CoGe₂Ni (Pmn2₁), (001) in-plane biaxial strain of +2%
functional: DFT (PBE)
calculated energy gap: 0.0 eV

Ag₃V (Pm-3m)
functional: DFT-LDA
calculated energy gap: 0.0 eV

zincite (OZn), (0001) in-plane biaxial strain of +1.5%
functional: PBE+D3(BJ)
energy difference ΔE with respect to the unstrained lattice: 3.219 meV atom⁻¹
average in-plane stress (σxx + σyy)/2 (tensile > 0): 2.992 GPa

AsF₈Ta (Cmmm)
functional: PBE+D3(BJ)
lattice parameter a: 6.009 Å
b: 7.489 Å
length of lattice vector c: 6.815 Å
density: 4.417 g cm⁻³
mean nearest-neighbour (NN) spacing: 1.905 Å
distance from tantalum to the closest atom in its first coordination shell: 1.891 Å

ordered GaSe₀.₇₅S₀.₂₅ (P3m1), P3m1 atomic arrangement with 17% mixed pairs
functional: GLLB-SC
calculated energy gap: 1.7 eV

As₂O₇Zn₂ (C2/m)
functional: DFT (PBE)
average volume per atom: 12 Å³ per atom
lab value: As2O7Zn2 (C2/c): volume = 12.13 Å³/atom (240 K, diffraction)

Ca₂O₆RuTa (P4/mmm), with the lattice vectors of Sr₂RuTaO₆
functional: DFT (PBEsol)
density of states within about 0.2 eV of the Fermi energy: 0.282 states/eV per atom
spin polarisation of the electronic states near the Fermi level: -36.23 %
max. atomic spin moment ms: 0.750 Bohr magnetons

rock-salt CsF
functional: GW (G0W0@PBEsol)
calculated minimum direct energy gap: 8.623 eV

BN (Fmm2), uniaxial strain ε = +2% along [010]
functional: GFN1-xTB (tight binding)
average volume per atom: 9 Å³ per atom
lab value: unstrained BN (F-43m): volume = 5.91 Å³/atom (diffraction)

Cs2CdPbCl6 (Fm-3m)
functional: PBEsol+D3
calculated energy gap: 2.3 eV

Ge₂O₈WZr (Cmm2)
functional: DFT (PBEsol)
calculated energy gap: 0.0 eV

Ni₃PdSi₄ (Pm)
functional: DFT (PBE)
density of states within about 0.2 eV of the Fermi energy: 0.263 states/eV per atom

ZrS2, sheet
functional: HSEsol
ionisation energy: 7.1 eV

Cl₂Co, isolated sheet, -1.5% uniaxial strain along the shortest lattice vector
functional: SevenNet-0 (machine-learned potential)
remark: without LO-TO splitting
maximum zone-center phonon frequency (no LO-TO splitting): 224 cm^-1

AgScSe₂ (P2₁2₁2₁)
functional: r2SCAN meta-GGA
hole effective mass mh* harmonically averaged over directions: 0.608 m_0

InScSe₂Te (R3m), with the lattice vectors of ScGaSe₂Te
functional: PBE+D3(BJ)
remark: doubtful
density of states within about 0.2 eV of the Fermi energy: 0.181 states/eV per atom

ReSSe, isolated sheet
functional: DFT (PBE)
density of states within about 0.2 eV of the Fermi energy: 0.713 states/eV per atom
average two-dimensional elastic modulus E2D: 83.17 N/m

Hf₅Sr (P2/m), uniaxial strain ε = +2.25% along [010]
functional: r2SCAN meta-GGA
lattice parameter a: 6.055 Å
b: 3.251 Å
length of lattice vector c: 7.805 Å
density: 10.64 g cm⁻³
mean nearest-neighbour (NN) spacing: 3.071 Å
distance from strontium to the closest atom in its first coordination shell: 3.246 Å

wurtzite AlN (P6₃mc), uniaxial strain ε = -0.5% along [0001]
functional: DFT (PBE)
hole effective mass mh* harmonically averaged over directions: 0.667 m_0

ordered W₀.₂₅Mo₀.₇₅O₃ (Pm)
functional: HSEsol
calculated energy gap: 2.5 eV

CdZn2SSe2 (Cm), +1% uniaxial strain along [100]
functional: DFT (PBE)
energy difference ΔE with respect to the unstrained lattice: 0.551 meV atom⁻¹
uniaxial normal stress (compression negative): 0.794 GPa

ordered Si₀.₅Ge₀.₅ (Imm2)
functional: MACE-MPA-0 (machine-learned potential)
E_f: 0.0 eV atom⁻¹

Hf₂KO₆Sc (Amm2), at a pressure of 15 GPa
functional: DFT (PBEsol)
hole effective mass mh* harmonically averaged over directions: 1.663 m_0

AlBN2 (P-4m2)
functional: HSE06@PBE
calculated energy gap: 4.4 eV

wurtzite AsIn (P6₃mc)
functional: PBEsol+D3(BJ)
remark: doubtful
elastic stiffness coefficient c44: 20.09 GPa
polycrystalline Poisson's ratio ν (Hill average): 0.331
Vickers hardness predicted by an empirical model: 3.557 GPa
polycrystalline longitudinal elastic wave velocity vl: 4.013 km s⁻¹
vt (polycrystal): 2.017 km s⁻¹
Debye temperature from elastic constants: 223.9 K
lab value: AsIn (F-43m): Poisson's ratio = 0.3, longitudinal speed of sound = 4.28 km/s, transverse speed of sound = 2.35 km/s; AsIn (sphalerite, F-43m): Knoop hardness = 384 kgf/mm², Debye temperature = 249 K (0 K)

fluorite-type CoSi₂ (Fm-3m), uniaxial strain ε = -0.5% along [111]
functional: DFT (PBE)
lowest ω_opt(Γ) (< 0 if imaginary): 325.2 cm^-1

trigonal Te, uniaxial strain ε = +3.6% along [0001]
functional: PET-MAD-S 1.6 (machine-learned potential)
average volume per atom: 36 Å³ per atom
lab value: unstrained Te (P3221): volume = 33.77 Å³/atom (diffraction)

CdHg₂Te₃ (C2), (001) biaxial strain, ε∥ = +2.4%, ε⊥ = 0
functional: DFT (PBE)
energy difference ΔE with respect to the unstrained lattice: 3.238 meV atom⁻¹
average in-plane stress (σxx + σyy)/2 (tensile > 0): 0.672 GPa

AlAsGaSb (R3m), (0001) in-plane biaxial strain of +1%
functional: DFT (PBE)
lowest ω_opt(Γ) (< 0 if imaginary): 56.27 cm^-1

F₁₄GeSiTl₆ (Cmmm), at a pressure of 1.5 GPa
functional: r2SCAN meta-GGA
hole effective mass mh* harmonically averaged over directions: 1.171 m_0

InO₄V (I4₁/a), with the lattice vectors of LuVO₄
functional: DFT (PBEsol)
calculated energy gap: 1.6 eV

Ru2PtAg (P3m1)
functional: DFT (PBEsol)
density of states within about 0.4 eV of the Fermi energy: 0.686 states/eV per atom